Computed values

tetragonal V2C(210) (P4_2/mnm, no. 136)
functional: r²SCAN
surface energy: 3.0 J/m²

orthorhombic Al3ScN4 (Pmn2_1, no. 31)
functional: PBEsol
change of the gap with temperature near 300 K at a fixed lattice: -0.521 meV/K
electronic permittivity in PBEsol: 5.20
static permittivity in PBEsol: 10.3
mean energy of the polar phonons in PBEsol: 98 meV
observed: Sc0.25Al0.75N (alloy, wurtzite, P63mc): static permittivity = 22 (film, along c, 300 K, capacitance-voltage)

triclinic TiLi2S3 (P-1, no. 2)
functional: r²SCAN
shear modulus: 37 GPa
Young's modulus: 90 GPa

rhombohedral Na3SbTe3 (R3c, no. 161)
functional: r²SCAN+rVV10
formation energy: -0.8 eV per atom

monoclinic SnHfO4 (P2_1/c, no. 14)
functional: r²SCAN
shear modulus: 84 GPa
Young's modulus: 219 GPa

tetragonal BePt5Rh2TiSi (I4mm, no. 107)
functional: r²SCAN
rise of the highest Raman-active line for 1% of linear compression: 29.2 cm⁻¹

cubic Ta4InBa3O12 (Im-3m, no. 229)
functional: r²SCAN
volume: 14 Å³ per atom

monoclinic V6BiLuLa4O24 (C2, no. 5)
functional: r²SCAN
magnetic moment: 0.0 μB per atom

InTi2N MAX phase
functional: PBEsol
formation energy: -1.2 eV per atom

monoclinic TaAcO4 (P2_1/c, no. 14)
functional: HSE06
calculated least direct gap: 5.78 eV

hexagonal Al6CoSi2 (P-62m, no. 189)
functional: r²SCAN
volume: 15 Å³ per atom

ilmenite-type VCuO3 (R-3, no. 148)
functional: r²SCAN+U
volume: 10 Å³ per atom

CrFe3Si4 (P21)
functional: r²SCAN+DMFT at 600 K with a fixed double counting, paramagnetic, with an assumed rate for phonons
resistivity at 600 K by DMFT: 277 μΩ cm

tetragonal Mg5Bi4Y15AsSe15 (P4/mmm, no. 123)
functional: r²SCAN+rVV10, for the best-conducting or the mean polarisation
remark: above a zero of ε1 at 1.81 eV that is too damped to count
energy of the lowest plasmon for the best-conducting or the mean polarisation: 15.89 eV

rhombohedral Ge3Te4 (R-3m, no. 166), spin-orbit: if heavy
functional: the bands' velocities (r²SCAN, with PBEsol's spin-orbit correction)
plasma energy in r2SCAN: 3.79 eV

tetragonal Ta6Rb8O19 (I4/m, no. 87)
functional: r²SCAN
volume: 19 Å³ per atom

CsPrS2 (R-3m), (10-14) surface
functional: r²SCAN+rVV10
remark: 4f levels left out
ionization energy: 4.5 eV

tetragonal In3Ag8La (I4_1/amd, no. 141)
functional: r²SCAN
magnetic moment: 0.0 μB per atom

L12 Ni3Mn
functional: phonons alone in PBEsol, with the spins held in order, at 300 K
phonon-limited resistivity at 300 K: 5.82 μΩ cm
phonon-limited mean free path of electrons at 300 K: 19.7 nm
observed: resistivity = 30 μΩ cm (ordered fcc, atomically ordered, before neutron irradiation)

tetragonal Sn2Sb (I4_1/amd, no. 141)
functional: r²SCAN+rVV10
shear modulus: 28 GPa
Young's modulus: 72 GPa

trigonal Re2SiO6 (P-31m, no. 162)
functional: r²SCAN
density: 9.96 g/cm³
cohesive energy: 6.11 eV/atom

rhombohedral Ti2MnZnO6 (R3, no. 146)
functional: r²SCAN+U, at 0 K, by one route
spontaneous polarisation: 118.6 μC/cm²

orthorhombic SbTeI (Pnma, no. 62), carriers: electrons
functional: HSE06
electron mass in HSE06, in the lightest direction: 0.23 mₑ
electron mass in HSE06, in the heaviest direction: 0.77 mₑ
assured density-of-states mass of the electrons in HSE06: 0.71 mₑ
complexity factor of the electrons in HSE06: 5.8
assured complexity factor of the electrons in HSE06: 1.4
least vertical distance from the electrons' band to the next, near its edge, in HSE06: 0.00 eV

monoclinic Ni11O12 (C2/m, no. 12)
functional: r²SCAN+U
bulk modulus: 195 GPa